Calculated properties

With PET-MAD-S 1.6 (machine-learned potential), we obtain for MgCdZn5O7 (R3m) (under an applied pressure of 7.5 GPa) a volume of 11.7 Å³ per atom. With DFT-PBEsol, we obtain for Y5Rh2O12 (C2/m) (at 4 GPa) a volume of 12.6 Å³ per atom. With PET-OMat-S (machine-learned potential), we obtain for AgGaS2 (P3m1) (under uniaxial strain of +1.5% in the [11-20] direction) a volume of 19.6 Å³ per atom. In the lab, unstrained AgGaS2 (I-42d) shows a volume of 21.30 Å³/atom (diffraction). With DFT-r2SCAN, we obtain for SrB6 (Pm-3m) (-0.75% uniaxial strain along [110]) a volume of 10.5 Å³ per atom. Calculations on C10H10Cl2CdN6O2 (P-1) (under an applied pressure of 3 GPa) with PET-OMat-S+D3(BJ) (machine-learned potential) yield a volume of 9.5 Å³ per atom. With DFT-r2SCAN, we obtain for ZrTaCoNi3 (R3m) a volume of 13.1 Å³ per atom. Calculations on CsRb3Cd4O2Te4 (P1) with DFT-r2SCAN yield a volume of 31.9 Å³ per atom. Calculations on Sc2Nb2Fe2SiGe3 (Cm) (+0.75% biaxial strain in the (100) plane) with DFT-r2SCAN yield a volume of 15.9 Å³ per atom. Calculations on NbMoCu2Al4 (C2) with DFT-PBEsol (remark: doubtful: it relaxed to a cell whose proportions differ from the given one's by over 8%) yield a volume of 14.4 Å³ per atom. With r2SCAN+D3(BJ), we obtain for C5H4O3 (P21/c) (at 6 GPa) a volume of 7.8 Å³ per atom. Measurements on C5H4O3 (P21/c) at ambient pressure find a volume of 9.97 Å³/atom (120 K, diffraction). Calculations on Ga5N2P2Sb (R3m) with DFT-PBEsol yield a volume of 17.9 Å³ per atom. Calculations on Cr2Se3 (P-31c) with PET-OMat-S (machine-learned potential) yield a volume of 20.6 Å³ per atom. As measured, Cr2Se3 (R-3) has a volume of 19.49 Å³/atom (diffraction). Calculations on cotunnite HfO2 (Pnma) with BEEF-vdW yield a volume of 10.1 Å³ per atom. Experiment gives HfO2 (P21/c) a volume of 11.53 Å³/atom (diffraction). Calculations on Pt3AuSn8 (R-3) (under an applied pressure of 3 GPa) with DFT-PBEsol yield a volume of 22.7 Å³ per atom. Calculations on AuHg2GaTe4 (I-4) with DFT-HSE06 yield a volume of 32.7 Å³ per atom. Calculations on La3CeCu2O8 (Amm2) with DFT-PBEsol yield a volume of 13.6 Å³ per atom. With EAM (force field), we obtain for Ti2CoCu (P4/mmm) a volume of 14.4 Å³ per atom. With DFT-HSE06, we obtain for LaLi3Al2 (P6/mmm) (-0.5% uniaxial strain along [11-20]) a volume of 21.5 Å³ per atom. Calculations on Ta2W3C2N3 (Amm2) (ε_biax = -3% in the (010) plane) with PET-MAD-S 1.6 (machine-learned potential) yield a volume of 10.1 Å³ per atom. With DFT-r2SCAN, we obtain for V2Pt3 (Immm) (ε_biax = -3% in the (100) plane) a volume of 13.8 Å³ per atom. With DFT-r2SCAN, we obtain for NiCo6Ag (P4/mmm) a volume of 11.7 Å³ per atom. With DFT-PBEsol, we obtain for Ag2ScAlO4 (P2/m) a volume of 12.2 Å³ per atom. Calculations on LaLuV2O8 (I-4m2) with DFT-PBEsol yield a volume of 13.8 Å³ per atom. With DFT-PBEsol, we obtain for Pb3S2Te (P-3m1) (P-3m1 order with 33% unlike pairs) a volume of 28.0 Å³ per atom.